First-principles data

1. beta-silver metavanadate [Cm, no. 8]: a learned potential, harmonic, on a structure that the potential relaxed and DFT didn't MLIP-predicted lowest ω_opt(Γ) (< 0 if imaginary) 49 1/cm, highest Γ-point phonon frequency without LO-TO splitting (machine-learning potential) 917 1/cm, phonon ω_min over cell-doubling q (ML potential, < 0 if imaginary) 19 1/cm, largest imaginary phonon frequency from a machine-learning potential (given as negative, 0 if none) 0 1/cm, phonon ω_max (MLIP) 931 1/cm, mean phonon frequency ⟨ω⟩ (MLIP) 345 1/cm [expt.: highest zone-centre phonon = 947 cm⁻¹ (powder, 295 K, Raman spectroscopy)]
2. InLa2N [Cmcm, no. 63]: a learned potential, harmonic, on a structure that the potential relaxed and DFT didn't MLIP-predicted lowest ω_opt(Γ) (< 0 if imaginary) 56 1/cm, highest Γ-point phonon frequency without LO-TO splitting (machine-learning potential) 334 1/cm, phonon ω_min over cell-doubling q (ML potential, < 0 if imaginary) -8 1/cm, largest imaginary phonon frequency from a machine-learning potential (given as negative, 0 if none) -8 1/cm, phonon ω_max (MLIP) 384 1/cm
3. Nb6Sr14O29 [P1, no. 1]: a learned potential, harmonic, on a structure that the potential relaxed and DFT didn't MLIP-predicted lowest ω_opt(Γ) (< 0 if imaginary) 28 1/cm, highest Γ-point phonon frequency without LO-TO splitting (machine-learning potential) 808 1/cm, phonon ω_min over cell-doubling q (ML potential, < 0 if imaginary) -24 1/cm, largest imaginary phonon frequency from a machine-learning potential (given as negative, 0 if none) -24 1/cm, phonon ω_max (MLIP) 814 1/cm
4. Rh4GeSb3 [Pm, no. 6]: a learned potential, harmonic, on a structure that the potential relaxed and DFT didn't MLIP-predicted lowest ω_opt(Γ) (< 0 if imaginary) 83 1/cm, highest Γ-point phonon frequency without LO-TO splitting (machine-learning potential) 250 1/cm, phonon ω_min over cell-doubling q (ML potential, < 0 if imaginary) 60 1/cm, largest imaginary phonon frequency from a machine-learning potential (given as negative, 0 if none) 0 1/cm, phonon ω_max (MLIP) 257 1/cm, mean phonon frequency ⟨ω⟩ (MLIP) 160 1/cm
5. InScTe3 [R3m, no. 160]: a learned potential, harmonic, on a structure that the potential relaxed and DFT didn't MLIP-predicted lowest ω_opt(Γ) (< 0 if imaginary) 29 1/cm, highest Γ-point phonon frequency without LO-TO splitting (machine-learning potential) 249 1/cm, phonon ω_min over cell-doubling q (ML potential, < 0 if imaginary) 21 1/cm, largest imaginary phonon frequency from a machine-learning potential (given as negative, 0 if none) 0 1/cm, phonon ω_max (MLIP) 256 1/cm, mean phonon frequency ⟨ω⟩ (MLIP) 123 1/cm